* fluorite calcium fluoride: DFT-HSE06 volume per atom 13.6 Å^3/atom; vs experiment: volume 13.59 Å³/atom (298 K, diffraction)
* Mn2FeReO6 [P1]: r2SCAN+U volume per atom 11.2 Å^3/atom
* C1 Ta1 Tc3 [Pm-3m, cubic]: DFT-r2SCAN volume per atom 13.4 Å^3/atom
* Ir1 Re1 Ta1 [P6_3/mmc, hexagonal]: DFT-r2SCAN volume per atom 15.5 Å^3/atom
* Al1 Mn2 Ni1 [P4/mmm, tetragonal]: DFT-PBE volume per atom 11.9 Å^3/atom
* Cl2 I4 Ir1 Tc1 [C2/m, monoclinic]: r2SCAN+rVV10 volume per atom 30.9 Å^3/atom
* Mn2 Ni1 O6 V1 [P1, triclinic]: r2SCAN+rVV10 volume per atom 9.7 Å^3/atom
* B2 Be3 O6 [R3, rhombohedral]: DFT-r2SCAN volume per atom 7.1 Å^3/atom
* H3 I1 Mn2 O3 [P2_1/m, monoclinic]: r2SCAN+rVV10 volume per atom 14.0 Å^3/atom
* Sb1 Sc2 [I4/mmm, tetragonal]: r2SCAN+rVV10 volume per atom 23.2 Å^3/atom; vs experiment: Sb1 Sc2 (P4/nmm): volume 23.09 Å³/atom (293 K, diffraction)
* Ba3 Ga4 Zn2 [P-62m, hexagonal]: DFT-r2SCAN volume per atom 28.7 Å^3/atom
* GaHfTaO6 [P312]: r2SCAN+rVV10 volume per atom 11.2 Å^3/atom
* Ac1 Cu1 Mg1 S3 [Cmcm, orthorhombic]: HSEsol volume per atom 19.6 Å^3/atom
* Hg2CdIn [C222]: DFT-r2SCAN volume per atom 25.2 Å^3/atom
* ordered TiTa0.5Nb1.5 [P4/mmm, tetragonal], spin polarisation off: DFT-PBE volume per atom 17.8 Å^3/atom
* Eu1 Ge1 O3 [Pm-3m, cubic]: DFT-r2SCAN volume per atom 11.3 Å^3/atom
* Ho3 Os1 [Pnma, orthorhombic]: DFT-r2SCAN volume per atom 25.9 Å^3/atom
* Rb5AuBi2 [R-3m]: r2SCAN+rVV10 volume per atom 41.6 Å^3/atom
* Co2 La3 O8 Sr1 [Cm, monoclinic]: r2SCAN+U volume per atom 13.3 Å^3/atom
* Al1 K1 O8 Si3 [P3, trigonal]: DFT-r2SCAN volume per atom 14.5 Å^3/atom
* Ca2 H6 Ru1 [Fm-3m, cubic]: DFT-r2SCAN volume per atom 10.3 Å^3/atom
* CmF3 [P6_3/mmc, hexagonal]: DFT-r2SCAN volume per atom 12.9 Å^3/atom
* Ga2 Mn1 [P4/mmm, tetragonal]: r2SCAN+rVV10 volume per atom 14.8 Å^3/atom
* Ba2PbTiO6 [Fm-3m]: r2SCANh volume per atom 14.0 Å^3/atom
* Cu3VWO7 [R3m]: DFT-PBE volume per atom 58.2 Å^3/atom
* Mg1 Pb5 [P4/mcc, tetragonal]: DFT-r2SCAN volume per atom 30.1 Å^3/atom
* Ba2 Bi1 Lu1 O6 [Fm-3m, cubic]: r2SCAN+rVV10 volume per atom 15.5 Å^3/atom
* Cl1 Co1 H1 O1 [P6_3mc, hexagonal]: r2SCAN+rVV10 volume per atom 12.3 Å^3/atom
* Co2 F6 K1 [Imma, orthorhombic]: r2SCAN+U volume per atom 15.0 Å^3/atom
* Np1 Te2 [P4/nmm, tetragonal]: r2SCAN+rVV10 volume per atom 30.0 Å^3/atom
* Fe2Ga [I4/mcm]: DFT-PBE volume per atom 13.1 Å^3/atom
* Cl6 I1 P1 [P-42_1m, tetragonal]: r2SCAN+rVV10 volume per atom 30.0 Å^3/atom